{"compound": "2H-tin disulfide", "space_group": "#164", "system": "-2% isotropic strain within the (0001) plane", "method": "r²SCAN+D3(BJ)", "electron effective mass m* [mₑ]": 0.42}
{"compound": "TiSiC2", "space_group": "#156", "system": "+0.75% uniaxial strain parallel to [11-20]", "method": "DFT-r2SCAN", "remark": "doubtful: the k-points may have missed a band edge, or a crossing of bands", "electron effective mass m* [mₑ]": 0.30}
{"compound": "GaB2N2P", "space_group": "#119", "system": "in the unit cell of AlB2N2P", "method": "AM05", "electron effective mass m* [mₑ]": 0.40}
{"compound": "ZnTe", "space_group": "F-43m", "system": "at 2 GPa", "method": "LAK", "electron effective mass m* [mₑ]": 0.12, "expt.": "ZnTe (F-43m) at ambient pressure: electron mass 0.12 m_e (average weighted mass)"}
{"compound": "lithium fluoride", "space_group": "#225", "system": "+1% biaxial (111) strain at constant perpendicular cell length", "method": "revPBE", "electron effective mass m* [mₑ]": 0.88}
{"compound": "wurtzite SiGe", "system": "-0.8% isotropic strain within the (0001) plane", "method": "DFT-PBEsol", "remark": "doubtful", "electron effective mass m* [mₑ]": 0.25}
{"compound": "NaCl-type strontium telluride", "system": "+0.8% isotropic strain within the (001) plane", "method": "DFT-PBEsol", "remark": "doubtful", "electron effective mass m* [mₑ]": 0.34}
{"compound": "lithium cyanamide", "space_group": "#139", "system": "+2% [001] uniaxial strain, lateral dimensions fixed", "method": "DFT-r2SCAN", "electron effective mass m* [mₑ]": 0.70}
{"compound": "BeHgS2", "space_group": "#160", "method": "DFT (LDA)", "electron effective mass m* [mₑ]": 0.13}
{"compound": "cubic CsSrCl3", "space_group": "Pm-3m", "method": "PBEsol+D3", "electron effective mass m* [mₑ]": 0.40}
{"compound": "half-Heusler zirconium nickel tin", "method": "DFT-PBE", "electron effective mass m* [mₑ]": 0.55, "expt.": "ZrNiSn (F-43m): electron mass 2.9 mₑ (a density-of-states mass, with all three valleys, at 17 K, by angle-resolved photoemission, on a single crystal doped with antimony)"}
{"compound": "zinc-blende ZnS", "system": "+1.6% isotropic strain within the (001) plane", "method": "revPBE+D3(BJ)", "electron effective mass m* [mₑ]": 0.18, "expt.": "unstrained ZnS (zincblende, F-43m): electron mass 0.3 m_e (298 K)"}
{"compound": "c-boron nitride", "system": "+2.4% [110] uniaxial strain, lateral dimensions fixed", "method": "DFT (LDA)", "electron effective mass m* [mₑ]": 0.39}
{"compound": "Sr4H4BrCl3", "space_group": "#107", "method": "DFT-PBEsol", "electron effective mass m* [mₑ]": 0.53}
{"compound": "Zn2SeTe", "space_group": "#115", "system": "+1% uniaxial strain parallel to [001]", "method": "r²SCAN+rVV10", "electron effective mass m* [mₑ]": 0.13}
{"compound": "rutile SnO2", "space_group": "P42/mnm", "system": "at 6 GPa", "method": "DFT-PBE", "electron effective mass m* [mₑ]": 0.20, "expt.": "SnO2 (P42/mnm) at ambient pressure: electron mass 0.3 m_e (density-of-states)"}